Computed values

We ran DFT (r2SCAN) on RuRh in Pmma and found that its net magnetization is 0.00 μB per atom.

When tetragonal CdMgSi2P4 in No. 82 is calculated with hybrid DFT (HSE06), the calculated band gap is 2.11 eV.

We ran DFT (PBEsol) on monoclinic GaRh15Mn16Si16 in No. 8 and found that its net magnetization is 1.05 μB per atom.

When monoclinic Al14Mg3O24 in No. 8 is calculated with r²SCAN+rVV10, the calculated band gap is 5.39 eV.

We ran DFT (r2SCAN) on tetragonal RuKP in No. 129 and found that its Fermi-level density of states is 0.349 per eV per atom.

We ran DFT (r2SCAN) on a (110)-oriented surface of tetragonal InRhSc2 in No. 123 and found that its work function φ is 3.87 eV.

We ran RPBE on the (100) surface of Mn11Pb8 in Pnma and found that its RPBE ΔE_ads(*H) is -0.55 eV, its RPBE ΔE_ads(*S) is -2.33 eV and its RPBE adsorption energy of H relative to that of S is 1.77 eV.

When Zr3InC in Pm-3m is calculated with DFT (r2SCAN), the crystal density is 6.98 g/cc, the atomization energy per atom is 6.06 eV atom⁻¹ and the Fermi-level density of states is 0.453 per eV per atom.

When monoclinic lutetium calcium oxyborate in No. 8 is calculated with DFT (r2SCAN), the high-frequency dielectric constant ε∞ is 3.04, the lowest zone-centre optical mode frequency is 70 cm-1 and the highest Γ-point phonon frequency including LO–TO splitting is 1373 cm-1.

When a (001)-oriented surface of monoclinic InCd2AgS4 in No. 8 is calculated with r²SCAN+rVV10, the γ_surf is 0.53 J/m².

We ran DFT (r2SCAN) on alpha-AgSbS2 in C2/c and found that its net magnetization is 0.00 μB per atom.

We ran the RPA on formation and cohesion (on r²SCAN's orbitals) on AuCu3-type Tl3Y in No. 221 and found that its formation energy from exact exchange plus RPA correlation (EXX+RPA) is -0.27 eV atom⁻¹ and its RPA atomization energy per atom is 3.00 eV atom⁻¹.

When orthorhombic Sn4In2NiY2 in No. 65 is calculated with DFT (r2SCAN), the heat of formation is -0.48 eV atom⁻¹.

We ran r²SCAN+rVV10 on a (100)-oriented surface of monoclinic ZnCu2SiTe2S2 in No. 5 (remark: about 0.5 eV more on a face of like energy) and found that its EA (semi-local DFT) is 3.34 eV and its ionization potential (semilocal DFT) is 4.63 eV.

When hexagonal Cd3Sc in No. 194 is calculated with r²SCAN+rVV10, the net magnetization is 0.00 μB per atom.

We ran DFT (r2SCAN) on the (010) surface of Sr4Hf3GeO12 in P-1 and found that its γ_surf is 1.42 J/m².

When Sn2P2S6 in P21/c is calculated with DFT (r2SCAN), the volume is 24.0 Å3/atom. As measured, Sn2P2S6 (P21/c) has a volume of 22.66 Å³/atom (diffraction).

When orthorhombic Sn3Fe2Mn in No. 65 is calculated with DFT (r2SCAN), the maximum local moment m_max is 3.27 μ_B, the μ0M is 0.79 T, the magnitude of the spin polarization at the Fermi level is 14 % and the FM stabilisation energy against the most favourable competing order is 9 meV per magnetic atom.

When orthorhombic CaLiP in No. 62 is calculated with DFT (r2SCAN), the crystal density is 2.27 g/cc, the energy relative to competing phases is -80 meV atom⁻¹ and the atomization energy per atom is 3.55 eV atom⁻¹.

We ran DFT (r2SCAN) on orthorhombic GaPdY in No. 62 and found that its volume is 19.6 Å3/atom.

When HgCdS2 in P3m1 is calculated with hybrid DFT (HSE06), the calculated band gap is 1.18 eV.

When B19 VPt in Pmma is calculated with DFT (r2SCAN), the heat of formation is -0.68 eV atom⁻¹.

When orthorhombic Ni3Sc2Ge5 in No. 72 is calculated with DFT (r2SCAN), the heat of formation is -0.51 eV atom⁻¹.

When orthorhombic AlRh6Ti5 in No. 71 is calculated with DFT (LDA), the shear modulus of elasticity is 75 GPa and the Young's modulus is 204 GPa.

We ran DFT (r2SCAN) on a neutral N vacancy in AcGaN in R-3m (N-rich) and found that its energy of formation is 2.47 eV.

We ran DFT (r2SCAN) on monoclinic GaY2Si in No. 11 (remark: the magnetic order is undecided) and found that its net magnetization is 0.00 μB per atom.

When a (20-1)-oriented surface of monoclinic calcium metavanadate in No. 12 is calculated with r²SCAN+U, the adsorption energy of atomic hydrogen on a surface anion is -0.64 eV.

We ran a hybrid's calculation of manganese's light (HSE06 ΔSCF on r²SCAN+U's structure, scaled to measurement) on orthorhombic Y2CaS4 in No. 62 and found that its Eem(Mn²⁺) is 2.163 eV.

When Pd5AgTe in P4/mmm is calculated with DFT (r2SCAN), the net magnetization is 0.00 μB per atom.

We ran DFT (r2SCAN) on a (010)-oriented surface of monoclinic Rh3Ca2Si5 in No. 15 and found that its γ_surf is 1.29 J/m².

When the (010) surface of wurtzite-stannite Cu2HgGeS4 in Pmn21 is calculated with DFT (r2SCAN), the γ_surf is 0.23 J/m².

We ran DFT (r2SCAN) on a (100)-oriented surface of monoclinic Ti3CO in No. 15 and found that its work function φ is 4.48 eV.